Calculated properties

When WNi (P4/mmm) (+1.6% biaxial strain in the (001) plane, other dimensions held) is calculated with LDA (remark: without LO-TO splitting), the top optical phonon is 210 cm-1.
When LaScTaNbO8 (P2, #3) is calculated with MACE-MPA-0 (machine-learned potential) (remark: without LO-TO splitting), the top optical phonon is 771 cm-1.
When InGaTe2 (I4/mcm, #140) (+0.8% [001] uniaxial strain) is calculated with PET-OMAD-S (machine-learned potential) (remark: without LO-TO splitting), the top optical phonon is 210 cm-1.
We ran MACE-MPA-0 (machine-learned potential) on Pb2ZrNbO6 (P4/mmm, #123) (remark: without LO-TO splitting) and found that its top optical phonon is 615 cm-1.
When HfWTe8 (P422, #89) is calculated with MACE-MPA-0 (machine-learned potential) (remark: without LO-TO splitting), the top optical phonon is 150 cm-1.
When Cd2Nb (Fddd, #70) is calculated with PET-OMat-S (machine-learned potential) (remark: without LO-TO splitting), the top optical phonon is 198 cm-1.
When wurtzite cadmium(II) selenide is calculated with LDA (remark: without LO-TO splitting), the top optical phonon is 192 cm-1.
Experimentally, unstrained CuBr (F-43m) has a highest zone-centre phonon of 138 cm⁻¹ (single crystal, 80 K, Raman). When zinc-blende cuprous bromide (+2% [111] uniaxial strain, lateral dimensions fixed) is calculated with optB86b-vdW (remark: without LO-TO splitting), the top optical phonon is 127 cm-1.
We ran PET-OMat-S (machine-learned potential) on ZrSbH3 (Cmcm, #63) (remark: without LO-TO splitting) and found that its top optical phonon is 1233 cm-1.
In the lab, HfO2 (P21/c) shows a highest zone-centre phonon of 773 cm⁻¹ (Raman scattering). We ran PBE on tetragonal hafnium dioxide (remark: without LO-TO splitting) and found that its top optical phonon is 659 cm-1.
We ran r²SCAN+rVV10 on CdI2-type tin(IV) selenide (-2.25% [0001] uniaxial strain) (remark: without LO-TO splitting) and found that its top optical phonon is 249 cm-1.
We ran SevenNet-0 (machine-learned potential) on BaNbMnBi2 (I-4m2) (remark: without LO-TO splitting) and found that its top optical phonon is 150 cm-1.
When Hg2SSe (R-3m, #166) is calculated with PBE (remark: without LO-TO splitting), the top optical phonon is 167 cm-1.
We ran PBEsol on B2 CoAl (Pm-3m) (remark: without LO-TO splitting) and found that its top optical phonon is 342 cm-1.
When MgZn2O3 (I-4m2, #119) (+1.2% equibiaxial strain in (001)) is calculated with rigid-ion Morse (force field) (remark: without LO-TO splitting), the top optical phonon is 645 cm-1.
When Pd3Ag (I4/mmm) is calculated with MACE-MPA-0 (machine-learned potential) (remark: without LO-TO splitting), the top optical phonon is 180 cm-1.